## CaO (space group P63/mmc, no. 194)
PBEsol results
average volume per atom: 13.5 Å^3/atom
lab value: CaO (Fm-3m): volume = 13.92 Å³/atom (298 K, diffraction)

## CMo2 (space group P-3m1, no. 164), -1.5% biaxial strain parallel to (10-10)
WC results
average volume per atom: 12.1 Å^3/atom

## ordered Al0.25Ga0.75Sb0.5As0.5 (space group P3m1, no. 156), 4 GPa
PBEsol results
average volume per atom: 24.2 Å^3/atom

## As2Se3 (space group P-3m1, no. 164), (0001) biaxial strain, ε∥ = +2.4%, ε⊥ = 0
SevenNet-l3i5+D3(BJ) (machine-learned potential) results
remark: without LO-TO splitting
highest phonon wavenumber at q = 0 (without LO–TO splitting): 256 1/cm

## CdCo2P2 (space group I4/mmm, no. 139), +0.75% biaxial strain parallel to (100)
HSE06 results
average volume per atom: 13.0 Å^3/atom

## ordered PbGe0.25Sn0.75 (space group Amm2, no. 38)
MACE-MPA-0 (machine-learned potential) results
arithmetic mean of the Voigt and Reuss shear moduli: 6.35 GPa
Hill-averaged Young's modulus: 17.78 GPa
Voigt-Reuss-Hill Poisson ratio ν_VRH: 0.400
isotropic aggregate VP: 2.338 km/s
transverse sound velocity vt of the polycrystalline aggregate: 0.954 km/s
Debye characteristic temperature from elastic data: 96.12 K

## Sc2CoIn (space group P4/mmm, no. 123), -1% biaxial strain parallel to (100)
HSE06 results
wavenumber of the lowest-lying optical phonon at the Brillouin zone centre (negative if imaginary): 124.9 1/cm

## ordered Hg0.5Zn0.5Se0.375S0.625 (space group P1, no. 1)
r2SCAN results
Se–neighbour distance averaged over the 4 closest atoms: 2.560 angstrom

## Rb2SnH6 (space group Fm-3m, no. 225)
r2SCAN results
calculated bandgap energy: 1.89 eV

## Ca2CoPtN (space group P4/mmm, no. 123)
PBEsol results
average volume per atom: 16.8 Å^3/atom

## TlSbF6 (space group C2/m, no. 12), +1% biaxial strain parallel to (001)
sX-LDA results
calculated min. direct gap: 5.021 eV

## AlGaNP (space group P1), +0.75% uniaxial strain along [100]
PET-MAD-S 1.6 (machine-learned potential) results
wavenumber of the lowest-lying optical phonon at the Brillouin zone centre (negative if imaginary): 117.9 1/cm